Computed values

According to GGA-PBEsol, the (112̄0) surface plane of SSbSc₂ in #160 (7.4 Å film) has a N(E) within ~0.2 eV of E_F of 0.529 states/eV per atom. At the TASK level, the (001) surface plane of Mo₂Ta₅ in #12 (21.5 Å film) shows a N(E) within ~0.2 eV of E_F of 0.749 states/eV per atom. At the SOGGA level, the (101) surface plane of AlHf₄Ni in #124 (4.1 Å film) shows a N(E) within ~0.2 eV of E_F of 1.090 states/eV per atom. At the vdW-DF2 level, a neutral Se-on-Br antisite (site 1 of 2) in Tl2SeBr6 in I4/m (36-atom cell, from the pure elements) (remark: doubtful: it includes the strain energy of another functional's geometry) shows a formation energy E_f of 1.82 eV. At the r²SCAN+rVV10 level, a Hf substitutional on Fe in FeSi in #221 (1 in 16) shows a N(E) within ~0.4 eV of E_F of 0.376 states/eV per atom, a spin polarization near the Fermi level of 29.46 %, a net spin magnetisation per cell of 2.754 Bohr magnetons and a maximum site-projected spin moment of 0.408 Bohr magnetons. According to HSE06, the (101̄0) surface plane of Ag₅Pt in #189 (17.0 Å film) has a N(E) within ~0.2 eV of E_F of 0.237 states/eV per atom. Experiment gives CaO3Ti (Pnma) a volume of 11.18 Å³/atom (diffraction). According to rigid-ion Morse (force field), orthorhombic CaO₃Ti has a volume of 11.2 A^3/atom. According to LDA, the (101̄1) surface plane of Au₆Cu₇ in #166 (12.6 Å film) (remark: doubtful) has a N(E) within ~0.2 eV of E_F of 0.323 states/eV per atom. According to HLE17, Br₄Te in #2 has a theoretical maximum gap around the Fermi energy of 2.196 eV and a theoretical electronic gap between occupied and empty levels of 2.196 eV. At the r²SCAN level, the (0001) surface plane of AlV₃Zn₃ in #176 (10.9 Å film) shows a surface energy σ of 1.79 J m⁻². At the r²SCAN level, the (110) surface plane of CoZr₄ in #72 (10.9 Å film) shows a workfunction of 3.13 eV. At the HISS level, AuCuHfTi in #99 shows a theoretical energy band gap of 0.00 eV. According to HISS, the (112̄0) surface plane of Al₂As₅BIn₂ in #160 (6.0 Å film) has a theoretical energy band gap of 0.84 eV. According to LDA, BaN₂O₄SrTa₂ in #8 (remark: doubtful: it includes the strain energy of another functional's geometry) has a ΔE_mix vs. Ima2 SrTaNO₂ and Ima2 BaTaNO₂ of 11.02 meV per atom. At the r²SCAN+rVV10 level, Ge2O3 in R-3 shows a theoretical lowest direct bandgap of 3.828 eV. According to optB88-vdW, a Ge substitutional on Sn (site 1 of 2) in MgO₂Sn in #25 (1 in 6) (remark: doubtful: this method may have relaxed the cell to another structure than the given one) has a theoretical maximum gap around the Fermi energy of 1.422 eV and a theoretical electronic gap between occupied and empty levels of 1.422 eV. At the LDA level, FeNiPt₂ in #119 shows a N(E) within ~0.2 eV of E_F of 1.205 states/eV per atom, a mean Fermi velocity ⟨v_F⟩ of 2.240 10⁵ m/s, a spin polarization near the Fermi level of -39.78 % and a maximum site-projected spin moment of 2.904 Bohr magnetons. According to OFR2, a Sb substitutional on Sn (10-fold site) in Au₇In₆Sn₂ in #146 (1 in 4) has a N(E) within ~0.4 eV of E_F of 0.371 states/eV per atom. At the r²SCAN level, Zn substituting for Co (site 1 of 2) in FeCo2NiSe6 in R3 (1 in 6) (remark: doubtful: it includes the strain energy of another functional's geometry) shows an energy of substitution of -0.37 eV. According to HSE06, the (010) surface plane of Fe₂O₇P₂ in #14 (14.7 Å film) has a theoretical energy band gap of 3.46 eV. According to MGGAC, AsB₄P₃ in #215 has a directional harmonic mean hole mass ⟨1/m_h*⟩⁻¹ of 0.276 m_0 and a median ħω of optical transitions of 6.850 eV. According to HISS, CZn in #164 has a N(E) within ~0.4 eV of E_F of 0.112 states/eV per atom. According to GGA-PBEsol, Al₂AsGaSb₂ in #8 (remark: without LO-TO splitting) has a highest-frequency Γ mode without LO–TO splitting of 340 cm-1. At the r²SCAN level, the (110) surface plane of FeMn₂Ni₂Pd in #99 (3.9 Å film) shows a workfunction of 4.43 eV.